Computed values

[HSE06+BSE] Rb2P2SO5 [Imm2]: ground-state direct-exciton binding energy = 2.269 eV, refractive index n at 589 nm with electron-hole interaction = 1.689
[r²SCAN] rutile MoO₂ [#136] (remark: without LO-TO splitting): highest phonon wavenumber at q = 0 (without LO–TO splitting) = 605 cm-1; vs experiment: MoO2 (monoclinic, P21/c): highest zone-centre phonon 740 cm⁻¹ (film, Raman spectroscopy)
[PET-MAD-S 1.6 (machine-learned potential)] Zr₂AgZn [#25]: formation energy = -0.1 eV/atom
[r²SCAN] Cu₃Co₄Ge₂ [#164] (remark: doubtful): stiffness matrix element C44 = 58.50 GPa, Poisson's ratio (Voigt–Reuss–Hill average) = 0.331, polycrystalline longitudinal elastic wave velocity v_l = 5.342 km/s, polycrystalline transverse sound velocity = 2.684 km/s, Debye temperature (elastic) = 397.4 K
[AM05] SnZrBr₆ [#148]: lowest optical phonon frequency at Γ (imaginary shown as negative) = 30.75 cm-1
[HSEsol] LiAuTe [#216]: V/N = 22 Å^3/atom
[PET-MAD-S 1.6 (machine-learned potential)] Pb4SSe2Te [P4/mmm], +1% biaxial strain in the (001) plane, other dimensions held: elastic strain energy = 2.234 meV atom⁻¹, average in-plane stress (tensile positive) = 1.147 GPa
[GGA-PBEsol] Cd5SSe4 [I-4] (remark: doubtful): static dielectric constant ε_0 = 11
[GGA-PBEsol] ordered LiInS₀.₅Te₁.₅ [#5]: static dielectric constant ε_0 = 10
[PBEsol+U] ordered TlCd₀.₅Zn₀.₅F₃ [#123], at 4 GPa: V/N = 15 Å^3/atom
[HSE] Zr₂VAl₃ [#166]: electronic density of states near the Fermi level (within about 0.2 eV) = 0.415 states/eV per atom, spin polarization near the Fermi level = 12.65 %, modulus of rigidity (Hill average) = 96.52 GPa, E_VRH = 226.4 GPa, stiffness matrix element C11 = 235.1 GPa, stiffness matrix element C12 = 50.59 GPa
[GGA-PBEsol] MoP [P-6m2], +1.6% uniaxial strain along [1-100]: electronic density of states near the Fermi level (within about 0.2 eV) = 0.403 states/eV per atom, average v_F = 6.073 10⁵ m/s, elastic strain energy = 3.064 meV atom⁻¹, axial stress under uniaxial loading (tensile positive) = 4.486 GPa
[WC] Cd₃PCl₃ [#6]: formation energy = -0.7 eV/atom
[GGA-PBEsol] Tl₂ZrBr₅I [#107] (remark: without LO-TO splitting): highest phonon wavenumber at q = 0 (without LO–TO splitting) = 228 cm-1
[PBEsol+DMFT] TaRuCu₂ [#139]: largest long-lived d-shell local moment in the paramagnetic state = 0.000 μ_B, maximum instantaneous local moment of a d shell = 1.449 μ_B, quasiparticle mass renormalization = 1.026
[PET-OMAD-S (machine-learned potential)] B2 ScZn [Pm-3m]: bulk modulus B_0 = 75 GPa
[SOGGA] Lu4PAsBiSb [P2/m]: electronic density of states near the Fermi level (within about 0.2 eV) = 0.205 states/eV per atom
[r2SCAN+SOC] Ti₂S [#194]: electronic density of states near the Fermi level (within about 0.2 eV) = 0.690 states/eV per atom
[GGA-PBEsol] CaYRh₂ [#123] (remark: without LO-TO splitting): highest phonon wavenumber at q = 0 (without LO–TO splitting) = 247 cm-1
[r²SCAN] ordered PtCd₀.₅Zn₀.₅ [#123]: phonon-limited in-plane resistivity ρ_ab at room temperature = 3.916 uOhm cm, phonon-limited electrical resistivity ρ_c at room temperature = 2.734 uOhm cm, λ = 0.149, 300 K electron mean free path = 35.99 nm
[GGA-PBEsol] Mg₄AgCu [#97]: ρ × λ parallel to the c axis = 12.09 10⁻¹⁶ Ω m²
[r²SCAN] In₃AsSb₂ [#186]: formation energy = -0.3 eV/atom
[rMS-RPBEl] Li2ScBiTe4 [P2/m]: calculated electronic band gap = 1.3 eV
[MS1] LiGeF₃ [#160]: V/N = 14 Å^3/atom